YLuAl2O6 (R3) by MACE-MPA-0 (machine-learned potential) => ΔH_f -3.31 eV per atom
Sn2PtS5Se (P3m1), +1% strain along the [0001] axis, no transverse cell relaxation by PBE+D3(BJ) => mean NN distance 2.536 Å, minimum first-shell distance around Sn 2.578 Å, largest Sn–ligand distance in the first coordination shell 2.676 Å
B1 InN, at the lattice parameters of ScN by DFT (PBEsol) (remark: without LO-TO splitting) => top zone-centre optical mode 396 cm⁻¹ [observed: InN (F-43m): highest zone-centre phonon 457 cm⁻¹ (film, Raman scattering)]
MgHgH3F (Amm2), at 2 GPa by DFT (PBE) => cell volume per atom 11.9 Å³/atom
MnFe3 (Cmmm) by DFT (PBEsol) => density of states within about 0.2 eV of the Fermi energy 1.023 states/eV per atom, mean Fermi speed 2.994 10⁵ m/s, spin polarisation in the vicinity of the Fermi level 43.12 %, max. atomic spin moment m_s 2.284 Bohr magnetons
WMoO6 (Cmm2), +0.5% uniaxial strain along [010] by DFT (PBE) => largest Mo–ligand distance in the first coordination shell 1.794 Å, average transverse strain -0.201 %
Ru3Rh (Pmm2) by DFT (PBEsol) => ΔH_f 0.01 eV per atom
In3Ga3WO12 (R3) by DFT (PBEsol) => cell volume per atom 11.3 Å³/atom
GaAlAsSb (R3m) by DFT (PBE) => cell volume per atom 26.9 Å³/atom
Sr2PbTiO6 (P4mm) by GW (G₀W₀@PBE) => calculated band-gap energy 1.31 eV
L10 CoPt, ferromagnetic order by DFT (PBE) => cell volume per atom 13.5 Å³/atom [observed: CoPt (P4/mmm): volume 13.34 Å³/atom (diffraction)]
perovskite HgTiO3 (R-3c), +1% uniaxial strain parallel to [1-100] by DFT (PBEsol) => average transverse strain -0.346 %
MnAl (Pm-3m), at the lattice parameters of MnFe by revTPSS => magnetic moment 0.89 μ_B/atom
CdMnS2 (R3m) by DFT (PBEsol) (remark: not the ground state) => cell volume per atom 22.9 Å³/atom
FeCoNi (P3m1), +3% uniaxial strain along [0001], other dimensions held by DFT (r2SCAN) => density of states within about 0.2 eV of the Fermi energy 0.932 states/eV per atom, mean Fermi speed 3.271 10⁵ m/s, spin polarisation in the vicinity of the Fermi level -71.22 %, max. atomic spin moment m_s 2.797 Bohr magnetons
AlB2P2Sb (P3m1) by DFT (PBEsol) (remark: doubtful: the gap is so narrow that the bands may be inverted) => effective mass of electrons 0.34 m0
Mo9PtNiCu (P4mm) by MACE-MPA-0 (machine-learned potential) => softest optical mode frequency at q = 0 (negative if unstable) 67.11 cm⁻¹
CoCu3 (C2/m) by DFT (r2SCAN) => density of states within about 0.2 eV of the Fermi energy 0.476 states/eV per atom, mean Fermi speed 4.810 10⁵ m/s, spin polarisation in the vicinity of the Fermi level -40.10 %, max. atomic spin moment m_s 1.862 Bohr magnetons
HgAl2Te4 (I-4) by hybrid DFT (HSE06) => calculated band-gap energy 2.04 eV
Mg3HgS2Se2 (Cm) by PET-OMat-S (machine-learned potential) => G_VRH 16.29 GPa, VRH Young's modulus 43.92 GPa, Poisson's ratio (Voigt–Reuss–Hill average) 0.348, isotropic aggregate V_P 4.190 km/s, polycrystalline transverse sound velocity 2.022 km/s, elastic-constant Debye temperature T_D 228.9 K
perovskite KNiF3, -1.5% isotropic strain within the (001) plane by SevenNet-l3i5 (machine-learned potential) => maximum zone-centre vibrational frequency of the computational cell 491.0 cm⁻¹, strain-induced change in total energy 3.078 meV per atom, half-trace of the in-plane stress tensor (compression negative) -2.511 GPa
Lu2Co3Ga9 (Cmcm) by DFT (PBE) => magnetic moment 0.00 μ_B/atom
In2GaAlAs4 (Pmm2), -2.4% isotropic strain within the (100) plane by hybrid DFT (HSE06) => calculated minimum direct band gap 1.149 eV
GaIn3PSb2As (Pm) by DFT (PBEsol) => cell volume per atom 29.0 Å³/atom
MoSe2, sheet, -2% equibiaxial in-plane strain by DFT (PBEsol) => strain-induced change in total energy 12.00 meV per atom, average in-plane stress (tensile positive) -3.140 N/m
B2 RuAl (Pm-3m) by DFT (PBEsol) => compression modulus 221 GPa [observed: bulk modulus 208 GPa]
ordered GaP0.25As0.75 (Pc) by DFT (PBEsol) => calculated band-gap energy 0.73 eV [observed: GaP0.25As0.75 (alloy, F-43m): band gap 1.72 eV (film, photoluminescence)]
BaAl2HfO6 (P21/m) by DFT (PBEsol) => ΔH_f -2.95 eV per atom
LaTiO3 (P3m1) by DFT (LDA) => magnetic moment 0.17 μ_B/atom [observed: LaTiO3 (phase not stated): saturation moment per atom 0.0014 μB (polycrystal, 4.2 K, weak ferromagnet, approximate value)]
Mn21Al2B6 (Fm-3m) by DFT (PBE) => max. atomic spin moment m_s 2.270 Bohr magnetons
Sn2O3 (Cmcm), on the lattice of Pb2O3 by r²SCAN+rVV10 => calculated band-gap energy 1.30 eV
Cs2SnBr3I3 (Fmm2) by HSEsol => calculated band-gap energy 1.32 eV [observed: Cs2SnBr3I3 (cubic, Fm-3m): band gap 1.43 eV]